We ran G0W0 from r2SCAN on KSi3As3 (Pbam) and found that its calculated target G0W0 bandgap for the scissors-shifted spectrum is 2.39 eV and its calculated Eg^QP (G₀W₀) is 2.39 eV. When zinc-blende ZnSe (F-43m) is calculated with G0W0 from r2SCAN, the calculated target G0W0 bandgap for the scissors-shifted spectrum is 2.82 eV. Experimentally, it has a band gap of 2.82 eV. We ran G0W0 from r2SCAN on Mg4CdTe5 (magnesium cadmium telluride) (I-4) and found that its calculated target G0W0 bandgap for the scissors-shifted spectrum is 3.63 eV and its calculated Eg^QP (G₀W₀) is 3.63 eV.